Computed values

[r2SCAN+U] delafossite CuFeO2: ν (strongest IR line) = 345 cm-1, integrated intensity of the strongest infrared band = 1986 km/mol per formula unit, total IR intensity per unit volume = 57.35 km/mol per Å³, relative contribution of the strongest band to the total infrared intensity = 76 %, maximum phonon frequency ω_max at the Gamma point (no NAC) = 684 cm-1 [experimental value: highest zone-centre phonon 692 cm⁻¹ (delafossite 3R rhombohedral, single crystal, 300 K, polarized micro-Raman)]
[r2SCAN+U] Cu3Ga2CrO6 (P63/mcm): ν (strongest IR line) = 448 cm-1, integrated intensity of the strongest infrared band = 2601 km/mol per formula unit, total IR intensity per unit volume = 47.45 km/mol per Å³, relative contribution of the strongest band to the total infrared intensity = 42 %, maximum phonon frequency ω_max at the Gamma point (no NAC) = 757 cm-1